Calculated properties

r²SCAN+U predicts that Ba$_3$Fe$_2$O$_9$Zr (space group P$\bar{3}$m1, No. 164) has a volume of 13.2 Å³/atom.

r2SCAN predicts that La2AuZn7 (space group P-4m2) has a volume of 19.7 Å³/atom.

r2SCAN gives Ni2RhSn (space group C2/m) a volume of 13.6 Å³/atom.

r2SCAN predicts that Co4NiPt3 (space group Immm) has a volume of 12.7 Å³/atom.

r2SCAN predicts that B$_2$Mn$_3$ (space group P4/mbm, No. 127) has a volume of 8.8 Å³/atom.

r2SCAN gives Sr2PtRuO6 (space group C2/m) a volume of 13.5 Å³/atom.

r2SCAN gives B$_4$Na$_3$O$_{12}$Y$_3$ (space group P6$_3$mc, No. 186) a volume of 13.6 Å³/atom. Measurements on it find a volume of 13.59 Å³/atom (293 K, diffraction).

r2SCAN gives antiperovskite CLa$_3$Pb a volume of 28.8 Å³/atom.

r2SCAN predicts that PdPt$_3$Zn$_4$ (space group I4/mmm, No. 139) has a volume of 14.1 Å³/atom.

r²SCAN+rVV10 gives RbSe$_4$Ta$_2$ (space group C2/m, No. 12) a volume of 26.1 Å³/atom.

r²SCAN+U gives NiO$_9$P$_2$VZn (space group Pnma, No. 62) a volume of 11.3 Å³/atom.

r2SCAN gives Ga$_3$Mg$_6$Pd (space group P2$_1$/m, No. 11) a volume of 18.5 Å³/atom.

r2SCAN gives Au$_2$BaMg$_3$ (space group P6/mmm, No. 191) a volume of 24.4 Å³/atom.

r²SCAN+U gives Cu$_3$HoO$_8$Pb$_2$Sr$_2$ (space group P2$_1$/c, No. 14) a volume of 14.3 Å³/atom.

r²SCAN+rVV10 predicts that At$_2$GeH$_2$ (space group C2/m, No. 12) has a volume of 29.4 Å³/atom.

r2SCAN predicts that O$_9$W$_2$Y$_2$ (space group P2$_1$/c, No. 14) has a volume of 12.1 Å³/atom.

r2SCAN gives CaCu$_4$O$_{24}$Re$_3$Sr$_8$ (space group Pm$\bar{3}$m, No. 221) a volume of 12.7 Å³/atom. Measurements on it find a volume of 12.66 Å³/atom (diffraction).

r2SCAN predicts that Sc7Al3 (space group Immm) has a volume of 21.6 Å³/atom.

r2SCAN gives TlPu2S6 (space group Immm) a volume of 24.9 Å³/atom.

r²SCAN+rVV10 gives BiCoLa$_3$ (space group Pm, No. 6) a volume of 29.6 Å³/atom.

r2SCAN predicts that CaFe$_2$Ga$_9$ (space group P6/mmm, No. 191) has a volume of 16.8 Å³/atom.

r²SCAN+rVV10 predicts that CsLiPuS$_3$ (space group P2$_1$/m, No. 11) has a volume of 27.9 Å³/atom.

r²SCAN+rVV10 predicts that C8H18Cl2N2PtS2 (space group P-1) has a volume of 10.6 Å³/atom.

r2SCAN gives Au$_6$BaZn$_{12}$ (space group R$\bar{3}$m, No. 166) a volume of 18.1 Å³/atom.